* YScPb (I4/mmm), -1.5% biaxial strain in the (001) plane: PBE lattice constant a 4.426 Å, lattice constant c 16.47 Å, density 7.022 g/cm³, mean distance to the nearest neighbour 3.137 Å, shortest distance from Y to its first shell of neighbours 3.200 Å, longest distance from Y to its first shell of neighbours 3.613 Å
* SnSiGe2 (Pmm2), -1% biaxial strain in the (010) plane: r2SCAN0 (remark: doubtful: the step to a band edge, which was taken from another method's bands, may not hold here) calculated smallest direct gap 1.378 eV
* RhCo (P-6m2): PBE density of states within about 0.2 eV of the Fermi level 1.200 states/eV per atom, mean Fermi velocity 3.429 10⁵ m/s, spin polarisation near the Fermi level -5.47 %, largest spin moment on one atom 1.859 μB
* MgSO (R3m), +1.6% biaxial strain in the (0001) plane: vdW-DF energy relative to the unstrained cell 3.077 meV/atom, mean in-plane stress, positive in tension 2.039 GPa
* CrTeO6 (P4mm), at 10 GPa: rev-vdW-DF2 (remark: doubtful: the gap is so narrow that the bands may be crossed or inverted) calculated smallest direct gap 0.067 eV
* BeHgZn2Te4 (C2), +2.4% biaxial strain in the (001) plane: HSE06@PBE calculated band gap 1.52 eV
* AgFeSbO4 (P4322): PBE+U net moment 0.00 μB per atom
* Ba2HfRuO6 (Fm-3m), +1.5% uniaxial strain along [001], other dimensions held: PBEsol net moment 0.20 μB per atom
* ZnSnO3 (R3c): r2SCAN (remark: doubtful: it includes the strain energy of another functional's geometry) energy of formation -1.80 eV per atom
* Mg7Ta (Fm-3m), +3% uniaxial strain along [001]: PBE energy relative to the unstrained cell 2.225 meV/atom, uniaxial stress, positive in tension 1.252 GPa
* PbTe (P63/mmc), -4.5% biaxial strain in the (0001) plane: r2SCAN volume 33.4 Å³ per atom [observed: unstrained PbTe (Fm-3m): volume = 33.61 Å³/atom (298 K, diffraction)]
* In2GaPAs2 (Cm), -0.5% uniaxial strain along [001]: MACE-MPA-0 (machine-learned potential) energy relative to the unstrained cell 0.150 meV/atom, uniaxial stress, positive in tension -0.364 GPa